First-principles data

With HSE06@PBE, we obtain for SnSi$_5$C$_6$ [Cm] (-2% biaxial strain in the (001) plane) a calculated minimum direct energy gap of 2.400 eV.
Calculations on Hf2As2S [P-3m1] with DFT-PBEsol yield a minimum optical phonon frequency ω$_{min}$ at the Γ point (imaginary modes negative) of 34.16 cm⁻¹.
Calculations on Nb$_2$CAl MAX phase [P6$_3$/mmc] with DFT-r2SCAN yield an E$_{form}$ of -0.63 eV per atom.
With PBE+D3(BJ), we obtain for zirconium(IV) sulfide [P$\bar{3}$m1] a mean atomic volume of 21.8 Å³/atom.
Calculations on ordered Ba$_{0.5}$Sr$_{0.5}$MnO$_3$ [P$\bar{6}$m2] (no spin) with LDA+U (remark: doubtful: it includes the strain energy of another functional's geometry) yield an energy referenced to the solution from a ferromagnetic initial guess of 2392 meV per Mn atom.
With DFT-PBE, we obtain for LaB$_2$ [P6/mmm] (+3% biaxial strain in the (11-20) plane, other dimensions held) a minimum optical phonon frequency ω$_{min}$ at the Γ point (imaginary modes negative) of 249.8 cm⁻¹.
Calculations on octalithium plumbate [R$\bar{3}$] (+6.75% shear strain between [1-100] and [0001]) with DFT-PBE (remark: doubtful) yield a direction-averaged hole mass m$_h$ (harmonic mean) of 2.157 m_0.
Calculations on rubidium hexafluorophosphate [R$\bar{3}$] with HSE06@PBE yield a calculated electronic band gap of 9.98 eV.
With DFT-PBEsol, we obtain for In2YAlN4 [Pm] (remark: without LO-TO splitting) a maximum zone-center phonon frequency (no LO-TO splitting) of 657 cm⁻¹.
Calculations on B$_2$NP [R3m] with PET-OMAD-S (machine-learned potential) yield an E$_{form}$ of -0.38 eV per atom.
With DFT-PBEsol, we obtain for ordered In$_{0.5}$GaAl$_{0.5}$Se$_3$ [R3] (-1% uniaxial strain along [0001]) a ΔE vs. the undeformed cell of 0.695 meV atom⁻¹ and a uniaxial stress σ (positive in tension) of -0.936 GPa.
Calculations on EuMn$_6$Sn$_4$Ge$_2$ [P6/mmm] with PBE+U yield a length of lattice vector a of 5.405 Å and a c-axis lattice parameter of 8.783 Å.
With PET-OMat-S (machine-learned potential), we obtain for tetragonal tungstic oxide [P4/nmm] (+3% shear strain between [001] and [110]) a ΔE vs. the undeformed cell of 3.049 meV atom⁻¹ and a shear stress of 2.076 GPa.
Calculations on CrRbO2 [R-3m] (at 10 GPa) with vdW-DF-cx yield a density of states within about 0.2 eV of the Fermi energy of 0.310 states/eV per atom, a mean Fermi velocity ⟨v$_F$⟩ of 2.193 10⁵ m/s, a spin polarization P close to the Fermi level of 61.67 % and a largest local magnetic moment (spin contribution) of 2.783 Bohr magnetons.
With PBE+D3(BJ), we obtain for gamma-HAlO$_2$ [Cmc2$_1$] (remark: without LO-TO splitting) a maximum zone-center phonon frequency (no LO-TO splitting) of 3074 cm⁻¹. Measurements on it find a highest zone-centre phonon of 3290 cm⁻¹ (boehmite, orthorhombic, powder, 300 K, FTIR).
Calculations on NbMo2ReS8 [P3m1] with PBE+D3(BJ) yield a density of 5.752 g/cc, an avg. NN distance r$_{NN}$ of 2.412 Å, a length of lattice vector a of 3.199 Å, a c-axis lattice parameter of 23.70 Å and an average Mo-site bond length (6 nearest neighbors) of 2.410 Å.
Calculations on rutile titania [P4$_2$/mnm] (+2.4% biaxial strain in the (001) plane, other dimensions held) with DFT-PBEsol yield a minimum optical phonon frequency ω$_{min}$ at the Γ point (imaginary modes negative) of -129.3 cm⁻¹, a direction-averaged optical dielectric constant of 7.896 and a directionally averaged long-wavelength refractive index of 2.810. Experimentally, unstrained TiO2 (rutile, P42/mnm) has an electronic permittivity of 7.33 (low temperature) and a refractive index of 2.71 (average).
Calculations on In$_2$AlP$_2$Sb [Imm2] with PBE+D3 yield an E$_{form}$ of -0.22 eV per atom.
With PET-OMat-S (machine-learned potential), we obtain for HfZr$_2$N$_3$ [P$\bar{3}$m1] a bulk elastic modulus of 234 GPa.
Calculations on 24R-silicon carbide [R3m] (+3% biaxial strain in the (0001) plane, other dimensions held) with DFT-PBEsol yield a m$_e$* of 0.41 m_0. When unstrained SiC (alpha, wurtzite, P63mc) is measured, the electron mass is 0.6 m_e (300 K).
Calculations on sodium chromite [C2/m] (on the lattice of CuCrO2) with rev-vdW-DF2 yield a magnetization M of 0.00 μB/atom.
With DFT-PBE, we obtain for LiMnAs [P4/nmm] a largest local magnetic moment (spin contribution) of 3.545 Bohr magnetons. Measurements on it find an ordered moment of 3.72 μB (for Mn, at 1.6 K, by neutron diffraction, on a powder).
Calculations on cupric chloride [P4/mmm] with GFN1-xTB (tight binding) yield a second-order elastic constant C$_{44}$ of -2.93 GPa.
With r²SCAN+rVV10, we obtain for ordered W$_{0.75}$Mo$_{0.25}$O$_2$ [P$\bar{6}$m2] a density of 9.491 g/cc, an avg. NN distance r$_{NN}$ of 2.031 Å, a length of lattice vector a of 2.809 Å, a c-axis lattice parameter of 19.86 Å and an average O-site bond length (3 nearest neighbors) of 2.031 Å.